crystal	space group	case	experimental value	theory	remark	ΔEf [eV/atom]
W2MoO9	P4/mmm, tetragonal	-	-	DFT (PBE)	-	-2.08
Tl3Cu5O4	Cm	-	-	rSCAN	doubtful: it includes the strain energy of another functional's geometry	-0.52
In2GeSiO7	Cm, monoclinic	-	-	optB88-vdW	doubtful: it includes the strain energy of another functional's geometry	-2.14
ordered In0.5Al0.5N	R3m, rhombohedral	-	-	rev-vdW-DF2	-	-0.68
KRbPb2O3	R-3m, rhombohedral	-	-	DFT (LDA)	-	-1.45
EuAu3In3	Pmmn	-	-	PBE+U	-	-0.48
CoPt2NiAl4	Pm, monoclinic	-	-	SevenNet-l3i5 (machine-learned potential)	-	-0.81
HfZrCN	P4/mmm, tetragonal	-	-	BLYP	-	-1.41
ScCu2GaO4	C2/m, monoclinic	-	-	MACE-MPA-0 (machine-learned potential)	-	-1.96
GdPt2Si	Pnma, orthorhombic	-	-	PBE+U	-	-1.11
InNbC2	P63mc, hexagonal	-	-	DFT (r2SCAN)	-	0.33
Li8NbO6	R-3	-	-	DFT (PBE)	-	-2.03
cubic PbTiO3	Pm-3m, cubic	-	PbTiO3 (distorted CaTiO3 type, P4mm): formation enthalpy -286.5 kcal/mol (298 K)	DFT (r2SCAN)	-	-2.56
Ir2PtNiAl4	Pm, monoclinic	-	-	DFT (PBE)	-	-0.79
PtNiSi	I-4m2	-	-	DFT (LDA)	doubtful: it includes the strain energy of another functional's geometry	-0.58
ReMoO6	-	freestanding sheet	-	DFT (PBEsol)	doubtful: it includes the strain energy of another functional's geometry	-1.76
B2NP	P3m1, trigonal	-	-	BLYP	-	-0.20
Ni3Cu3Sn2	Pmm2, orthorhombic	-	-	MACE-MPA-0 (machine-learned potential)	-	-0.09
ordered Hf0.5Ti0.5GeSi	F222, orthorhombic	-	-	PET-OMAD-S (machine-learned potential)	-	-0.55
ZrMoO4F2	Pmmm, orthorhombic	-	-	RPBE	-	-2.52
Ge2V2Te5	P-3m1	P-3m1 order with 0% unlike pairs	-	rVV10	-	-0.05
K6MnCl8	Fm-3m	-	-	DFT (PBE)	-	-1.83
LiInHf2O6	R3, rhombohedral	-	-	DFT (PBEsol)	-	-2.88
HfSi2CGe2	Cm, monoclinic	-	-	PET-OMAD-S (machine-learned potential)	-	0.14
ScTaSbP	P-6m2, hexagonal	P-6m2-type order, 35% pairs of dissimilar atoms	-	DFT (PBEsol)	-	-0.85
MgCdHfGeO6	R3	-	-	SevenNet-0 (machine-learned potential)	-	-2.31
Hg3Sn	C2/m	-	-	DFT (PBEsol)	-	-0.01
tetragonal BaTiO3	-	-	formation enthalpy -1660 kJ/mol (298 K, Barin's thermochemical tables)	SevenNet-0 (machine-learned potential)	-	-3.14
NbSiC2	P3m1, trigonal	P3m1-type order, 38% pairs of dissimilar atoms	-	SCAN	doubtful: it includes the strain energy of another functional's geometry	0.01
BAlAsBi	P3m1	-	-	DFT (LDA)	-	0.29
InBPAs	Pm	-	-	MACE-MPA-0 (machine-learned potential)	-	0.09
W2Ag	Cmmm, orthorhombic	-	-	DFT (PBEsol)	doubtful: it includes the strain energy of another functional's geometry	0.54